DFT results

PET-MAD-S 1.6 (machine-learned potential) gives Al2InPAs2 (space group I-4m2) (uniaxially strained by -2% along [110]) an isotropic average of the lattice thermal conductivity tensor at 300 K of 20.96 W/(m K), a κL perpendicular to c at 300 K of 24.46 W/(m K) and a direction-averaged lattice contribution to the thermal conductivity at 300 K with every element isotopically pure of 21.00 W/(m K).
PET-MAD-S 1.6 (machine-learned potential) predicts that ordered Hf0.5Zr0.5O2 (space group Cmmm) has an isotropic average of the lattice thermal conductivity tensor at 300 K of 20.08 W/(m K) and a direction-averaged lattice contribution to the thermal conductivity at 300 K with every element isotopically pure of 20.27 W/(m K).
DFT-PBEsol gives wurtzite cadmium selenide an isotropic average of the lattice thermal conductivity tensor at 300 K of 7.631 W/(m K), a κL perpendicular to c at 300 K of 7.316 W/(m K), a κL along the c axis at 300 K of 8.261 W/(m K) and a direction-averaged lattice contribution to the thermal conductivity at 300 K with every element isotopically pure of 7.835 W/(m K). Experimentally, it has a thermal conductivity of 6.2 W/(m K) (wurtzite, single crystal), a thermal conductivity of 6.2 W/(m K) (hexagonal, point group 6mm, single crystal, in the basal plane, 293 K) and a thermal conductivity of 6.9 W/(m K) (hexagonal, single crystal, along c, undoped).
PET-OMat-S (machine-learned potential) gives Sn2Ge3SiN8 (space group R3m) (uniaxially strained by -1.5% along [0001]) an isotropic average of the lattice thermal conductivity tensor at 300 K of 13.14 W/(m K), a κL perpendicular to c at 300 K of 11.95 W/(m K), a κL along the c axis at 300 K of 15.52 W/(m K) and a direction-averaged lattice contribution to the thermal conductivity at 300 K with every element isotopically pure of 13.74 W/(m K).
DFT-PBEsol predicts that alpha-GeTe (space group R3m) (remark: doubtful: two programs disagree under PBEsol) has an isotropic average of the lattice thermal conductivity tensor at 300 K of 4.221 W/(m K), a κL perpendicular to c at 300 K of 4.554 W/(m K) and a direction-averaged lattice contribution to the thermal conductivity at 300 K with every element isotopically pure of 4.327 W/(m K). Experimentally, GeTe (R3m) has a thermal conductivity of 3.37 W/(m K) (rhombohedral, polycrystal, 7.8e+20 carriers per cm³, 298 K, lattice part) and a thermal conductivity of 7 W/(m K) (300 K).
PET-MAD-S 1.6+D3(BJ) (machine-learned potential) predicts that lithium niobite (LiNbO2) (uniaxially strained by +2% along [11-20]) has an isotropic average of the lattice thermal conductivity tensor at 300 K of 13.27 W/(m K), a κL perpendicular to c at 300 K of 17.91 W/(m K), a κL along the c axis at 300 K of 3.982 W/(m K) and a direction-averaged lattice contribution to the thermal conductivity at 300 K with every element isotopically pure of 13.38 W/(m K).
PET-MAD-S 1.6 (machine-learned potential) gives ZnMg2O3 (space group Immm) (shear strain of +1.2% between the [010] and [100] directions) an isotropic average of the lattice thermal conductivity tensor at 300 K of 14.75 W/(m K) and a direction-averaged lattice contribution to the thermal conductivity at 300 K with every element isotopically pure of 15.11 W/(m K).
DFT (r2SCAN) predicts that BeZnTe2 (space group P-4m2) (+1.6% uniaxial strain along [110]) has an isotropic average of the lattice thermal conductivity tensor at 300 K of 19.44 W/(m K), a κL perpendicular to c at 300 K of 20.50 W/(m K), a κL along the c axis at 300 K of 17.31 W/(m K) and a direction-averaged lattice contribution to the thermal conductivity at 300 K with every element isotopically pure of 21.37 W/(m K).
PET-MAD-S 1.6 (machine-learned potential) gives ScIn2AlN4 (space group Amm2) (at 8 GPa) an isotropic average of the lattice thermal conductivity tensor at 300 K of 62.53 W/(m K) and a direction-averaged lattice contribution to the thermal conductivity at 300 K with every element isotopically pure of 62.98 W/(m K).
PET-MAD-S 1.6 (machine-learned potential) predicts that ordered Sn0.125Si0.375Ge0.5 (space group R3m) has an isotropic average of the lattice thermal conductivity tensor at 300 K of 30.68 W/(m K), a κL perpendicular to c at 300 K of 38.93 W/(m K), a κL along the c axis at 300 K of 14.18 W/(m K) and a direction-averaged lattice contribution to the thermal conductivity at 300 K with every element isotopically pure of 37.16 W/(m K).
PET-MAD-S 1.6+D3(BJ) (machine-learned potential) predicts that ordered Mg0.5Zn0.5O (space group R3m) (at p = 5 GPa) has an isotropic average of the lattice thermal conductivity tensor at 300 K of 47.43 W/(m K), a κL perpendicular to c at 300 K of 53.70 W/(m K), a κL along the c axis at 300 K of 34.89 W/(m K) and a direction-averaged lattice contribution to the thermal conductivity at 300 K with every element isotopically pure of 52.24 W/(m K).
PET-OMat-S (machine-learned potential) gives potassium plumbate (K2PbO3) (space group Cmc2_1) an isotropic average of the lattice thermal conductivity tensor at 300 K of 1.561 W/(m K) and a direction-averaged lattice contribution to the thermal conductivity at 300 K with every element isotopically pure of 1.564 W/(m K).
PET-MAD-S 1.6 (machine-learned potential) predicts that fluorite cadmium fluoride has an isotropic average of the lattice thermal conductivity tensor at 300 K of 4.633 W/(m K) and a direction-averaged lattice contribution to the thermal conductivity at 300 K with every element isotopically pure of 4.649 W/(m K). Experiment gives it a thermal conductivity of 4.3 W/(m K) (300 K).
PET-OMAD-S (machine-learned potential) gives VIn2AsO8 (space group Amm2) an isotropic average of the lattice thermal conductivity tensor at 300 K of 8.187 W/(m K) and a direction-averaged lattice contribution to the thermal conductivity at 300 K with every element isotopically pure of 8.193 W/(m K).
PET-OMat-S (machine-learned potential) predicts that magnesium telluride (MgTe) (space group R3m) (at p = 1 GPa) has an isotropic average of the lattice thermal conductivity tensor at 300 K of 8.047 W/(m K), a κL perpendicular to c at 300 K of 8.091 W/(m K), a κL along the c axis at 300 K of 7.958 W/(m K) and a direction-averaged lattice contribution to the thermal conductivity at 300 K with every element isotopically pure of 8.271 W/(m K).
PET-OMat-S (machine-learned potential) gives alpha-quartz SiO2 (space group P3221) an isotropic average of the lattice thermal conductivity tensor at 300 K of 5.712 W/(m K), a κL perpendicular to c at 300 K of 4.514 W/(m K), a κL along the c axis at 300 K of 8.110 W/(m K) and a direction-averaged lattice contribution to the thermal conductivity at 300 K with every element isotopically pure of 5.725 W/(m K). As measured, SiO2 (P3221) has a thermal conductivity of 7.6 W/(m K) (low-quartz, 298 K, average over crystal directions), a thermal conductivity of 6.19 W/(m K) (quartz, in the basal plane, 323 K) and a thermal conductivity of 12.1 W/(m K) (along c, 295 K, lock-in micro-thermography).
PET-OMat-S+D3(BJ) (machine-learned potential) predicts that γ-indium monoselenide (biaxial ε∥ = -1%, (0001) plane) has an isotropic average of the lattice thermal conductivity tensor at 300 K of 6.940 W/(m K), a κL perpendicular to c at 300 K of 9.706 W/(m K), a κL along the c axis at 300 K of 1.410 W/(m K) and a direction-averaged lattice contribution to the thermal conductivity at 300 K with every element isotopically pure of 7.069 W/(m K). In experiments on unstrained InSe (R3m), the thermal conductivity is 0.76 W/(m K) (along c, 295 K, time-domain thermoreflectance) and the thermal conductivity is 8.5 W/(m K) (in the basal plane, 295 K, beam-offset time-domain thermoreflectance). In experiments on unstrained InSe (γ, R3m), the thermal conductivity is 1.74 W/(m K) (along c).
PET-OMAD-S (machine-learned potential) predicts that ordered Ga0.2Al0.8N (space group Imm2) (uniaxially strained by +0.5% along [100]) has an isotropic average of the lattice thermal conductivity tensor at 300 K of 98.28 W/(m K) and a direction-averaged lattice contribution to the thermal conductivity at 300 K with every element isotopically pure of 101.5 W/(m K).
PET-MAD-S 1.6 (machine-learned potential) predicts that ordered Ba0.5Sr0.5F2 (space group P4/nmm) (2:2 superlattice) has an isotropic average of the lattice thermal conductivity tensor at 300 K of 4.861 W/(m K), a κL perpendicular to c at 300 K of 5.566 W/(m K), a κL along the c axis at 300 K of 3.451 W/(m K) and a direction-averaged lattice contribution to the thermal conductivity at 300 K with every element isotopically pure of 4.869 W/(m K).
PET-OMAD-S (machine-learned potential) gives CuSi2P3 (space group Imm2) (biaxial ε∥ = -1%, (100) plane) an isotropic average of the lattice thermal conductivity tensor at 300 K of 22.71 W/(m K) and a direction-averaged lattice contribution to the thermal conductivity at 300 K with every element isotopically pure of 23.06 W/(m K).
DFT (r2SCAN) predicts that sodium indate (NaInO2) (space group R3m) has an isotropic average of the lattice thermal conductivity tensor at 300 K of 10.29 W/(m K), a κL perpendicular to c at 300 K of 12.68 W/(m K) and a direction-averaged lattice contribution to the thermal conductivity at 300 K with every element isotopically pure of 10.30 W/(m K).
PET-OMat-S (machine-learned potential) gives AlBN2 (space group Pmn21) (at 8 GPa) an isotropic average of the lattice thermal conductivity tensor at 300 K of 79.22 W/(m K) and a direction-averaged lattice contribution to the thermal conductivity at 300 K with every element isotopically pure of 81.07 W/(m K).
PET-MAD-S 1.6+D3(BJ) (machine-learned potential) gives t-zirconium dioxide (uniaxially strained by +2% along [001]) an isotropic average of the lattice thermal conductivity tensor at 300 K of 4.694 W/(m K), a κL perpendicular to c at 300 K of 5.346 W/(m K), a κL along the c axis at 300 K of 3.390 W/(m K) and a direction-averaged lattice contribution to the thermal conductivity at 300 K with every element isotopically pure of 4.709 W/(m K). In the lab, unstrained ZrO2 (P42/nmc) shows a thermal conductivity of 2.3 W/(m K) (TZP ceramic). In the lab, unstrained ZrO2 (tetragonal (Y-TZP), P42/nmc) shows a thermal conductivity of 3 W/(m K) (ceramic, yttria-stabilised).
DFT (r2SCAN) gives ZnKRbO2 (space group I4mm) an isotropic average of the lattice thermal conductivity tensor at 300 K of 1.851 W/(m K), a κL perpendicular to c at 300 K of 1.720 W/(m K), a κL along the c axis at 300 K of 2.114 W/(m K) and a direction-averaged lattice contribution to the thermal conductivity at 300 K with every element isotopically pure of 1.858 W/(m K).